compound & symmetry & case & measured & method & remark & result \\
\hline
Ag$_2$SbAlSe$_4$ & I-4, tetragonal & - & - & BEEF-vdW & - & hole effective mass (harmonic mean over directions) 0.629 mₑ \\
Hf$_2$Ti$_3$NbN$_6$ & P-3m1, trigonal & - & - & r²SCAN+rVV10 & - & theoretical energy gap 0.00 eV \\
Pt$_3$PdSi$_2$ & C222, orthorhombic & - & - & HSE12s & - & volume per atom 15.2 Å3/atom \\
Ca$_2$AuP & Fm-3m, cubic & - & - & HSE06 & - & theoretical energy gap 0.64 eV \\
Cu$_2$MnSiSe$_4$ & I-42m, tetragonal & cell parameters taken from Cu$_2$CdSiSe$_4$ & - & PBEsol+DMFT & - & maximum long-time d-shell magnetic moment in the paramagnetic phase 4.836 μ_B; largest instantaneous d-shell magnetic moment 4.853 μ_B \\
In$_3$AlO$_6$ & R-3, rhombohedral & - & - & PBEsol & - & volume per atom 11.9 Å3/atom \\
orthorhombic perovskite KNbO$_3$ & - & (010) plane strained biaxially by +1.6% & - & MS-B86bl & - & energy difference ΔE with respect to the unstrained lattice 5.201 meV atom⁻¹; ⟨σ$_∥$⟩ (tension positive) 4.022 GPa \\
HgAuBi$_2$As$_2$ & Pm, monoclinic & - & - & r2SCAN & doubtful: this method may have relaxed the cell to another structure than the given one & density of electronic states g(E) within roughly 0.2 eV on either side of the Fermi level 0.329 states/eV per atom \\
Ca$_2$IrRhN$_2$ & Pmmm, orthorhombic & - & - & LDA & - & heat of formation -0.84 eV per atom \\
MnP-type NiSi & Pnma, orthorhombic & -2% strain applied along the [100] axis & unstrained NiSi (Pnma): band gap 0 eV (metallic, no gap) & HSE12 & - & theoretical energy gap 0.00 eV \\
Co$_4$Ni$_2$Pt$_3$ & C2/m, monoclinic & - & - & r²SCAN+rVV10 & - & heat of formation -0.02 eV per atom \\
YNiSb & P6$_3$/mmc, hexagonal & - & - & HSE06 & - & B$_0$ 97 GPa \\
FeCo$_2$Al$_4$ & I4/mmm, tetragonal & - & - & PBEsol & - & B$_0$ 161 GPa \\
rhombohedral Bi2Te3 & R-3m & - & highest zone-centre phonon 137.6 cm⁻¹ (4 K, Raman scattering) & GFN1-xTB (tight binding) & without LO-TO splitting & highest Γ-point phonon frequency 176 cm-1 \\
Y$_4$Au$_3$Li & P4/mmm, tetragonal & - & - & HSE06 & - & volume per atom 23.8 Å3/atom \\
cubic HgF$_2$ & - & - & formation enthalpy -400 kJ/mol (298 K) & SevenNet-l3i5 (machine-learned potential) & - & heat of formation -1.46 eV per atom \\
hexagonal InFeO3 & P63/mmc & at 3 GPa & InFeO3 (P63/mmc) at ambient pressure: volume 11.67 Å³/atom (296 K, diffraction) & SevenNet-l3i5 (machine-learned potential) & not the ground state & volume per atom 12.0 Å3/atom \\
In4Al2AsSb5 & P3m1 & - & - & PBEsol & - & B$_0$ 48 GPa \\
SrGeSSe & P4/mmm, tetragonal & - & - & r2SCAN & without LO-TO splitting & highest Γ-point phonon frequency 274 cm-1 \\
ScCu4Al & F-43m & - & - & r2SCAN & doubtful & room-temperature resistivity 34.5 μΩ cm \\
Na$_3$TeO$_3$F$_3$ & R3, rhombohedral & - & - & PBEsol & - & min. optical phonon freq. at Γ (imag. as negative) 123.2 cm-1 \\
FeV & Pm-3m & -2% biaxial strain in the (001) plane & unstrained FeV (Pm-3m): volume 12.32 Å³/atom (diffraction) & r2SCAN & doubtful & volume per atom 12.3 Å3/atom \\
MgSc2Zr & P4/mmm & - & - & r2SCAN & - & min. optical phonon freq. at Γ (imag. as negative) 142.2 cm-1 \\
B$_2$PN & P-4m2, tetragonal & - & - & r2SCAN & - & heat of formation -0.36 eV per atom \\